Mo4GaGe [P4/mmm]
functional: DFT-PBEsol
resistivity times mean free path, ρλ (in the basal plane): 9.998 10⁻¹⁶ Ω m²
resistivity times mean free path, ρλ (along c): 10.47 10⁻¹⁶ Ω m²
Poisson's ratio (Hill average): 0.328
longitudinal speed of sound in a polycrystal: 5.894 km/s
transverse speed of sound in a polycrystal: 2.979 km/s
elastic Debye temperature: 403.9 K

LaAg2Ga2 [I4/mmm]
functional: PET-MAD-S 1.6 (machine-learned potential)
elastic constant C44: 43.05 GPa
Poisson's ratio (Hill average): 0.335
longitudinal speed of sound in a polycrystal: 3.940 km/s
transverse speed of sound in a polycrystal: 1.964 km/s
elastic Debye temperature: 238.9 K

Ge5Si3 [Pm], +2.4% isotropic strain within the (001) plane
functional: DFT (r2SCAN)
lattice constant a: 6.643 Å
lattice constant b: 4.024 Å
lattice constant c: 6.736 Å
density: 4.126 g/cm³
mean distance to the nearest neighbour: 2.417 Å
shortest distance from Si to its first shell of neighbours: 2.396 Å

LaCuGaAl2 [Imm2], at the lattice parameters of LaPdGaAl2
functional: DFT-PBEsol
electron-phonon coupling constant λ: 0.270
electrons' mean free path at 300 K: 12.48 nm

Ti3MoSi2 [P-3m1]
functional: HISS
density of states within about 0.2 eV of the Fermi level: 0.448 states/eV per atom

τ-MnAl [P4/mmm]
functional: DFT (LDA)
density of states within about 0.2 eV of the Fermi level: 0.619 states/eV per atom
mean Fermi velocity: 4.440 10⁵ m/s
spin polarisation near the Fermi level: -31.26 %
largest spin moment on one atom: 2.286 μB
experiment: MnAl (τ, P4/mmm): ordered moment = 1.94 μB (for Mn)

Pt6AuMn [Fm-3m]
functional: DFT (LDA)
remark: not the ground state
calculated band gap: 0.0 eV

GeTe2 [P-3m1], on the lattice of SiTe2
functional: r2SCAN+rVV10
density of states within about 0.2 eV of the Fermi level: 0.595 states/eV per atom
mean Fermi velocity: 6.086 10⁵ m/s

NbRuCu2 [P4/mmm]
functional: HISS+SOC
volume: 14 Å³ per atom

N [P63/mmc]
functional: DFT (LDA)
lowest optical phonon at the zone centre (negative if imaginary): -61.84 cm⁻¹

Ba2Zn4BiP3 [C222]
functional: DFT-PBEsol
density of states within about 0.4 eV of the Fermi level: 0.318 states/eV per atom
highest zone-centre vibration of the computed cell: 272.4 cm⁻¹

Hf2TaNb3N6 [R32]
functional: HSE12+SOC
density of states within about 0.4 eV of the Fermi level: 0.232 states/eV per atom

Sr3Ca3Co2CuAl3 [Cm]
functional: DFT (r2SCAN)
calculated band gap: 0.0 eV

SrZnSn [P63/mmc]
functional: PET-OMat-S (machine-learned potential)
bulk modulus: 35 GPa

Mg3CuZn2 [P4/mmm]
functional: WC
density of states within about 0.2 eV of the Fermi level: 0.307 states/eV per atom
Drude plasma energy (mean over directions): 8.385 eV
Drude plasma energy (in the basal plane): 8.330 eV
Drude plasma energy (along c): 8.495 eV
resistivity times mean free path, ρλ (mean over directions): 8.630 10⁻¹⁶ Ω m²
resistivity times mean free path, ρλ (in the basal plane): 8.669 10⁻¹⁶ Ω m²

SrLa3Zn2 [P4/mmm]
functional: PET-OMAD-S (machine-learned potential)
bulk modulus: 28 GPa

WV2N [C2/m]
functional: DFT (r2SCAN)
mean distance from the W site to its 2 nearest neighbours: 2.148 Å

Sr2AuO2Br [R-3m]
functional: AM05
remark: doubtful: it includes the strain energy of another functional's geometry
energy of formation: -2.0 eV per atom

KLiPdCl6 [P312], -2.4% isotropic strain within the (11-20) plane
functional: mBEEF
calculated band gap: 1.9 eV

TaNb2W2Mo [Amm2]
functional: PET-OMAD-S (machine-learned potential)
shear modulus (Hill average): 67.93 GPa
Young's modulus (Hill average): 184.4 GPa
Poisson's ratio (Hill average): 0.357
longitudinal speed of sound in a polycrystal: 4.681 km/s
transverse speed of sound in a polycrystal: 2.207 km/s
elastic Debye temperature: 290.6 K

Zn2Ga2O5 [R3m], +3% isotropic strain within the (10-10) plane
functional: DD-r2SCANH+SOC
calculated smallest direct gap: 3.697 eV

BaSb [P-6m2]
functional: PET-OMAD-S (machine-learned potential)
volume: 41 Å³ per atom

B1 InN, -1.6% isotropic strain within the (110) plane
functional: PET-OMAD-S (machine-learned potential)
remark: without LO-TO splitting
top optical phonon: 346 cm⁻¹
experiment: InN (F-43m): highest zone-centre phonon = 457 cm⁻¹ (film, Raman scattering)

LaPtSi [I41md], -1.5% (001) biaxial strain, out-of-plane dimension fixed
functional: hybrid DFT (HSE06)
calculated band gap: 0.0 eV
experiment: unstrained LaPtSi (tI12, I41md): band gap = 0 eV (a metal, no gap)